formula & symmetry & case & expt. & theory & volume [Å³ per atom] \\
\hline
Zn-Cu compound ZnCu & P4mm, tetragonal & - & ZnCu (Pm-3m): volume = 12.77 Å³/atom (diffraction) & GGA-PBEsol & 12 \\
scandium gallium aluminum nitride (ScGaAlN$_{3}$) & Imm2, orthorhombic & +1% biaxial strain in the (001) plane & - & PET-MAD-S 1.6+D3(BJ) (machine-learned potential) & 10 \\
TiSi$_{3}$O$_{8}$ & R3m, rhombohedral & - & - & revPBE & 19 \\
zirconium titanium selenide (ZrTiSe$_{4}$) & P$\bar{4}$m2, tetragonal & - & ZrTiSe4 (P2/m): volume = 23.13 Å³/atom (diffraction) & PET-OMat-S (machine-learned potential) & 23 \\
tin tungsten oxide (SnWO$_{5}$) & Pm, monoclinic & at 15 GPa & - & GGA-PBE & 12 \\
scandium indium aluminum nitride (Sc$_{2}$In$_{2}$AlN$_{5}$) & R3m, rhombohedral & -1.2% biaxial strain in the (0001) plane & - & GGA-PBEsol & 11 \\
Bi$_{5}$Sb$_{3}$Se$_{12}$ & Pm, monoclinic & - & - & GFN1-xTB (tight binding) & 24 \\
magnesium manganese oxide (Mg$_{3}$MnO$_{4}$) & Pm$\bar{3}$m, cubic & -2% biaxial strain in the (001) plane & - & PET-OMat-S (machine-learned potential) & 10 \\
magnesium zinc oxide (Mg$_{2}$ZnO$_{3}$) & P$\bar{3}$m1, trigonal & -0.8% uniaxial strain along [1-100] & - & rigid-ion Morse (force field) & 9 \\
W-Ni compound WNi & P4/mmm, tetragonal & - & - & r²SCAN & 13 \\
nevskite (bismuth monoselenide) & P$\bar{3}$m1, trigonal & -0.8% biaxial strain in the (0001) plane & unstrained BiSe (Fm-3m): volume = 26.87 Å³/atom (diffraction) & PBE+D3(BJ) & 29 \\
cadmium mercury telluride (Cd$_{6}$HgTe$_{7}$) & R3m, rhombohedral & -3% uniaxial strain along [0001] & - & PET-OMat-S (machine-learned potential) & 36 \\
Zr-Ta compound ZrTa & Cmmm, orthorhombic & - & - & r2SCAN+SOC & 20 \\
InGa$_{5}$P$_{3}$As$_{3}$ & P3m1, trigonal & at 3 GPa & - & r²SCAN & 22 \\
zirconium tantalum carbide (ZrTaC$_{2}$) & R$\bar{3}$m, rhombohedral & +2.4% uniaxial strain along [0001] & - & GGA-PBEsol & 12 \\
Ni$_{4}$GeSi$_{3}$ & Pm, monoclinic & - & - & PET-OMat-S (machine-learned potential) & 12 \\
iridium nickel silicide (Ir$_{3}$NiSi$_{8}$) & R$\bar{3}$m, rhombohedral & - & - & GGA-PBEsol & 15 \\
Pd2TeSe3 & P21 & -2.25% biaxial strain in the (010) plane & - & GGA-PBEsol & 20 \\
magnesium zinc oxide (MgZnO$_{2}$) & P4/mmm, tetragonal & +1.5% uniaxial strain along [110] & - & GGA-PBE & 10 \\
WNi$_{3}$GeSi$_{3}$ & Pm, monoclinic & - & - & GGA-PBEsol & 13 \\
cobalt zirconium tin hydride (Co$_{2}$ZrSnH$_{6}$) & Amm2, orthorhombic & - & - & GGA-PBEsol & 8 \\
Nb-Ta-Mo compound NbTaMo$_{2}$ & Fm$\bar{3}$m, cubic & -1% biaxial strain in the (001) plane & - & SevenNet-0 (machine-learned potential) & 17 \\
calcium cadmium phosphide (CaCd$_{2}$P$_{2}$) & P$\bar{3}$m1, trigonal & - & volume = 22.28 Å³/atom (diffraction) & PET-OMat-S (machine-learned potential) & 23 \\
Ga2NP & P3m1 & - & - & GGA-PBE & 16 \\